Calculated properties

MnSiO₃ (R-3, rhombohedral) (-0.8% biaxial strain in the (0001) plane) was studied in DFT (PBEsol), where its largest spin moment on one atom equals 4.073 μB, its energy relative to the unstrained cell equals 1.648 meV/atom and its mean in-plane stress, positive in tension equals -3.544 GPa.

Within r2SCAN meta-GGA, NiLaO₄ (P-1, triclinic) (+2% uniaxial strain along [001]) is found to have a largest spin moment on one atom of 0.803 μB, an energy relative to the unstrained cell of 1.938 meV/atom and a uniaxial stress, positive in tension of 2.557 GPa.

BiFe₂NaO₆ (R3, rhombohedral) was studied in r2SCAN meta-GGA, where its largest spin moment on one atom equals 3.684 μB.

Within B3PW91, Cr₄MnCaSe₈ (F-43m, cubic) is found to have a largest spin moment on one atom of 4.448 μB.

TaCrF₆ (Fm-3m, cubic) was studied in DFT (PBEsol), where its largest spin moment on one atom equals 3.707 μB.

Within r2SCAN meta-GGA, MoLi₂NaF₆ (R-3, rhombohedral) (+3% uniaxial strain along [0001], other dimensions held) is found to have a largest spin moment on one atom of 2.007 μB, an energy relative to the unstrained cell of 3.759 meV/atom and a uniaxial stress, positive in tension of 3.348 GPa.

Mn4SSeTe2 (R3m) was studied in r2SCAN meta-GGA, where its largest spin moment on one atom equals 4.595 μB.

Within DFT (PBEsol), Mn2As2O7 (C2/m) (remark: not the ground state) is found to have a largest spin moment on one atom of 4.252 μB.

Ba2SrMn2O8 (R-3m) (-0.75% biaxial strain in the (0001) plane) was studied in DFT (PBEsol), where its largest spin moment on one atom equals 1.436 μB, its energy relative to the unstrained cell equals 0.675 meV/atom and its mean in-plane stress, positive in tension equals -0.993 GPa.

MgLu2CoO6 (R-3) was studied in MS-B86bl, where its largest spin moment on one atom equals 0.838 μB.

Within DFT (PBEsol), K2MnCl4Br2 (I4/mmm) (+2.4% biaxial strain in the (001) plane) is found to have a largest spin moment on one atom of 2.828 μB, an energy relative to the unstrained cell of 1.755 meV/atom and a mean in-plane stress, positive in tension of 0.423 GPa.

Within r2SCAN meta-GGA, MnFr₂I₂Cl₄ (I4/mmm, tetragonal) (-1% biaxial strain in the (001) plane) is found to have a largest spin moment on one atom of 3.215 μB, an energy relative to the unstrained cell of 0.162 meV/atom and a mean in-plane stress, positive in tension of -0.124 GPa.

Within r²SCAN+rVV10, Fe₂MgO₃ (Immm, orthorhombic) is found to have a largest spin moment on one atom of 3.590 μB.

CoPd₂Cs₂S₄ (Fmmm, orthorhombic) was studied in HSE06 hybrid DFT, where its largest spin moment on one atom equals 1.092 μB.

V₂Ni₂ZnO₈ (Cmce, orthorhombic) was studied in DD-r²SCANH, where its largest spin moment on one atom equals 1.741 μB.

AlFeLa₂O₆ (I4/m, tetragonal) (+3% biaxial strain in the (001) plane) was studied in DFT (PBEsol) (remark: not the ground state; doubtful: two programs disagree under PBEsol), where its largest spin moment on one atom equals 3.840 μB and its energy relative to the unstrained cell equals 17.66 meV/atom.

FeMnF₆ (R-3, rhombohedral) was studied in HSE06 hybrid DFT (remark: not the ground state), where its largest spin moment on one atom equals 4.379 μB.

ZnIrBa₂O₆ (Fm-3m, cubic) was studied in HSE06 hybrid DFT (remark: not the ground state), where its largest spin moment on one atom equals 1.403 μB.

Mn₂Cd₃SeTe₄ (I-4m2, tetragonal) (on the lattice of Cd3Zn2SeTe4) was studied in r²SCAN+rVV10, where its largest spin moment on one atom equals 4.481 μB.

ordered MnSe₀.₁₂₅Te₀.₈₇₅ (P3m1, trigonal) was studied in r2SCAN meta-GGA (remark: not the ground state), where its largest spin moment on one atom equals 4.635 μB.

Within r²SCAN+rVV10, MnBa₂TeO₆ (Fm-3m, cubic) (+0.75% biaxial strain in the (001) plane) (remark: not the ground state) is found to have a largest spin moment on one atom of 4.361 μB. In the lab, unstrained MnBa2TeO6 (Fm-3m) shows an ordered moment of 4.34 μB (for Mn, 2.1 K, neutron powder diffraction).

NiCu₂SiO₄ (P2/m, monoclinic) (+1.6% uniaxial strain along [001], other dimensions held) was studied in HSE06 hybrid DFT, where its largest spin moment on one atom equals 1.713 μB, its energy relative to the unstrained cell equals 3.891 meV/atom and its uniaxial stress, positive in tension equals 7.586 GPa.

Within HSE06+D3, alpha-O (at 1.5 GPa) is found to have a largest spin moment on one atom of 0.831 μB.

Within DFT (PBEsol), Ru3NbN4 (Pm-3m) (remark: doubtful) is found to have a largest spin moment on one atom of 0.296 μB.

CuC₄N₂H₄Cl₂ (C2/m, monoclinic) (at 6 GPa) was studied in vdW-DF2, where its largest spin moment on one atom equals 0.516 μB.

AlNi₂AgO₄ (I-42m, tetragonal) (+2.4% biaxial strain in the (110) plane, other dimensions held) was studied in r²SCAN+rVV10, where its largest spin moment on one atom equals 1.646 μB, its energy relative to the unstrained cell equals -38.23 meV/atom and its mean in-plane stress, positive in tension equals 2.815 GPa.

Within PBEsol+SOC, Bi₂CeLi₃ (P-3m1, trigonal) is found to have a largest spin moment on one atom of 0.854 μB and a largest orbital moment on one atom, in size of 0.932 μB.

SnVS₂Se₂ (P-3m1, trigonal) (+2% biaxial strain in the (0001) plane, other dimensions held) was studied in HSE06+D3(BJ), where its largest spin moment on one atom equals 1.319 μB, its energy relative to the unstrained cell equals 8.265 meV/atom and its mean in-plane stress, positive in tension equals 3.066 GPa.

Within r²SCAN+rVV10, MnCu₂SiSe₄ (I-42m, tetragonal) is found to have a largest spin moment on one atom of 4.404 μB.

Mn₂EuAs₂ (P-3m1, trigonal) was studied in HSE12s (remark: not the ground state), where its largest spin moment on one atom equals 7.054 μB.

Within r²SCAN+SOC, TiMnF₆ (Fm-3m, cubic) (+2% uniaxial strain along [111]) is found to have a largest spin moment on one atom of 4.618 μB and a largest orbital moment on one atom, in size of 0.001 μB.

Within PBEsol+SOC, Pt₁₀WMn (C2/m, monoclinic) (remark: not the ground state) is found to have a largest spin moment on one atom of 3.781 μB and a largest orbital moment on one atom, in size of 0.038 μB.